First-principles data

[PBEsol] (11-20)-oriented Cd₂Zn₃S₃Te₂ surface [R3m, no. 160], 8.2 Å film: ionisation energy = 5.42 eV
[r2SCAN] MgNiO₂ [R-3m, no. 166], neutral Oᵢ, 28-atom cell: largest atomic shift in the host crystal = 0.681 angstrom
[PBE] stishovite (silicon(IV) oxide), (110) face, 9.0 Å film: E_vac − E_CBM = 4.25 eV; vs observed: SiO2 (phase not stated): electron affinity 0.9 eV
[LDA] W₂MoS₃Se₃ [Cm, no. 8], isolated sheet, 1 layer (remark: doubtful): ionisation energy = 5.81 eV
[r2SCAN+rVV10] WRuN [P4/nmm, no. 129]: volume per atom = 11.4 Å³/atom
[Stillinger-Weber (force field)] Zn₃CdHg₂S₆ [P1, no. 1]: vt (polycrystal) = 2.118 km s⁻¹, Debye temperature ΘD from the average sound velocity = 251.6 K
[PBEsol] (010)-oriented Ta₄WC₅ surface [Immm, no. 71], 4.4 Å film: calculated band gap = 0.00 eV
[PBE] K₂H₆SnO₆ [R-3, no. 148]: unit-cell edge length a = 6.879 angstrom, unit-cell edge length c = 12.06 angstrom, mass density = 3.012 g/cm3, average nearest-neighbor distance ⟨dNN⟩ = 1.306 angstrom, average bond length from K to its 6 closest atoms = 2.778 angstrom; vs observed: a = 6.541, c = 12.813 Å (single crystal, single-crystal X-ray diffraction), density 3.197 g/cm³ (298 K)
[LDA] NbWTe₄, isolated sheet, under +3% of biaxial strain in its plane: calculated largest spacing between adjacent energy levels near the Fermi level = 0.671 eV, calculated E_LUMO − E_HOMO = 0.000 eV
[PBE] (101)-oriented φ-AgIn₂ surface [I4/mcm, no. 140], 4.4 Å film: work function = 4.02 eV
[r2SCAN] BaPtSi₃ [I4mm, no. 107], neutral Vac_Ba, 25-atom cell: mean density of states in a window of roughly ±0.4 eV centred on EF = 0.337 states/eV per atom
[HSE06@PBE] ZrGeO4 [I41/a], (001) surface, 10.5 Å film: E_vac − E_CBM = 2.96 eV
[LDA] titanium disulphide [P-3m1, no. 164], isolated sheet, 1 layer (remark: doubtful): work function = 5.99 eV
[PBE] (110)-oriented zinc-blende Si₀.₅Ge₀.₅ surface [F-43m, no. 216], 5.9 Å film, hydrogen-capped: E_vac − E_CBM = 3.13 eV
[PBE+D3(BJ)] HfPt2SSe5 [Cm], sheet, 2 layers (remark: doubtful: the cells may differ in a second way, such as a distortion that only some of them made, so their differences needn't come from the stated change): ionisation energy = 5.27 eV
[PBE] HfZr₂TiN₄ [R3m, no. 160], Ta_Zr (site 1 of 2), 12.5% Ta: unit-cell edge length a = 3.179 angstrom, unit-cell edge length c = 31.05 angstrom, ⟨dNN⟩ (dopant site, 6-fold coordination) = 2.222 angstrom, volume change per atom = -0.831 %